Computed values

crystal & space group & system & lab value & method & remark & result \\
\hline
Li₂ScGaTe₄ & I4̄ & - & - & PET-OMat-S (machine-learned potential) & without LO-TO splitting & maximum zone-center phonon frequency (no LO-TO splitting) 287 1/cm \\
PbSi₃ & P4̄m2 & - & - & PET-OMAD-S (machine-learned potential) & metallic, and in good metals electrons carry most of the heat; the lattice part leaves out scattering by electrons, so may be too high & κl,avg (300 K) 26.50 W/(m·K); κ_lat ⊥ c at 300 K 29.59 W/(m·K); lattice thermal conductivity parallel to c (300 K) 20.33 W/(m·K); mean phonon thermal conductivity κph at 300 K, excluding phonon-isotope scattering 26.99 W/(m·K) \\
In4GaSb5 & R3m & - & - & GGA-PBEsol & - & elastic modulus C33 83.38 GPa; elastic modulus C44 19.46 GPa; νH 0.289; calculated Vickers hardness (empirical relation) 3.267 GPa; polycrystalline longitudinal elastic wave velocity vl 3.592 km s⁻¹; transverse sound velocity vt of the polycrystalline aggregate 1.956 km s⁻¹ \\
CsSnGaF₆ & P1 & - & - & CAM-B3LYP & - & mean atomic volume 19.0 Å³ per atom \\
HgMg3Te2Se2 & Amm2 & - & - & SevenNet-0+D3(BJ) (machine-learned potential) & - & shear modulus (VRH average) 11.96 GPa; E_Hill 32.83 GPa; ω_max(Γ) of the simulation cell 278.1 1/cm; ΔE_mix vs. Amm2 HgMg₃Te₄ and Amm2 HgMg₃Se₄ 7.983 meV/atom; νH 0.372; polycrystalline longitudinal elastic wave velocity vl 3.505 km s⁻¹ \\
Sr3Zn2P4 & C2/m & - & - & GAM & - & mean atomic volume 23.4 Å³ per atom \\
CoNi4Al5 & P4/mmm & - & - & EAM (force field) & - & lowest optical phonon frequency at Γ (imaginary shown as negative) 77.16 1/cm \\
CaMgIn & P4/nmm & at 4 GPa & - & GGA-PBEsol & - & calculated electronic band gap 0.00 eV \\
Ti₆Al₂O & Fm3̄m & - & - & PBEsol+DMFT & - & highest long-lived on-site d-electron moment in the paramagnetic (PM) phase 0.124 μB; largest equal-time local magnetic moment of any d shell 1.646 μB; quasiparticle mass enhancement factor m*/mb 1.276 \\
Sn₂GePb₅ & P3m1 & - & - & HISS & - & shear modulus (VRH average) 19.60 GPa; E_Hill 50.23 GPa; elastic modulus C11 64.98 GPa; elastic modulus C12 26.95 GPa; elastic modulus C13 21.09 GPa; elastic modulus C33 76.90 GPa \\
Pd₅Ag₃ & Cmmm & -0.8% uniaxial strain along [010] & - & AM05 & - & calculated electronic band gap 0.00 eV \\
K₃NaTe₄O₁₀ & Pm & - & - & r²SCAN & - & mean atomic volume 21.3 Å³ per atom \\
NaBaLaCl6 & P3 & - & - & r²SCAN & without LO-TO splitting & maximum zone-center phonon frequency (no LO-TO splitting) 229 1/cm \\
Pd₂AuAgSn & P3m1 & on the lattice of Pd2AuInSn & - & r2SCAN-L & - & density of states N(E) averaged over approximately EF ± 0.2 eV 0.439 states/eV per atom \\
sodium tetrafluoroaurate & I4/mcm & - & - & r2SCAN+D3(BJ) & - & average ε∞ 2.509; directionally averaged long-wavelength refractive index 1.584; Δn (ne − no) 0.047 \\
copper metasilicate & Pmma & +1% biaxial strain in the (001) plane & unstrained CuSiO3 (dehydrated dioptase, R-3): band gap = 3.52 eV (powder, 300 K, UV-VIS reflectance) & RS-DDH & not the ground state & calculated electronic band gap 4.67 eV \\
CsIrO2 & P-3m1 & - & - & r2SCAN+D3(BJ)-ATM & without LO-TO splitting & maximum zone-center phonon frequency (no LO-TO splitting) 490 1/cm \\
calcium cyanamide & P6₃/mmc & - & CaCN2 (R-3m): highest zone-centre phonon = 2031 cm⁻¹ (powder, IR absorption) & GGA-PBEsol & without LO-TO splitting & maximum zone-center phonon frequency (no LO-TO splitting) 2217 1/cm \\
CuCo5 & P-62m & - & - & mBEEF & - & formation energy per atom 0.03 eV atom⁻¹ \\
Lu₂TaNbSe₈ & P2 & - & - & r²SCAN & doubtful: the cell and its end members may not have kept one structure & ΔE_mix vs. P2/c LuTaSe₄ and P2/c LuNbSe₄ 0.172 meV/atom \\
15R-zinc sulphide & - & +1.2% uniaxial strain along [11-20] & - & r²SCAN & - & average strain perpendicular to the loading direction -0.349 % \\
HfRuI₆ & P3̄1m & -1.5% biaxial strain in the (0001) plane & - & HSE06+D3 & - & lattice strain Δd/d0 of the (0001) planes 0.252 % \\
Sn2Hg2STe2Se & Pm & - & - & rVV10 & without LO-TO splitting & maximum zone-center phonon frequency (no LO-TO splitting) 178 1/cm \\
Ge₅SiN₈ & R3̄m & - & - & r²SCAN & doubtful: two programs disagree under PBEsol & formation energy per atom -0.23 eV atom⁻¹ \\
Cu2TlAlS4 & I-42m & - & - & HSE06 & - & mean atomic volume 20.4 Å³ per atom \\
CsYIn₂I₄Br₂ & P1 & -1% uniaxial strain along [001] & - & GGA-PBEsol & - & calculated smallest direct gap 2.371 eV \\
HgMg₄S₅ & I4̄m2 & - & - & AM05 & - & direction-averaged hole mass mh (harmonic mean) 0.783 m_0 \\
Ti₂MoC₂Si & P6̄m2 & - & - & PET-MAD-S 1.6 (machine-learned potential) & - & formation energy per atom -0.75 eV atom⁻¹ \\
ZrTiV₄ & F4̄3m & - & - & HSE06 & - & lowest optical phonon frequency at Γ (imaginary shown as negative) -143.1 1/cm \\
Ba₈Sb₃P & Amm2 & - & - & GGA-PBEsol & doubtful & density of states N(E) averaged over approximately EF ± 0.4 eV 0.661 states/eV per atom \\
OsIr7 & Fm-3m & - & - & optB86b-vdW & - & mean atomic volume 14.3 Å³ per atom \\
MgAl₂Se₄ & I4̄ & - & - & SOGGA & without LO-TO splitting & maximum zone-center phonon frequency (no LO-TO splitting) 374 1/cm \\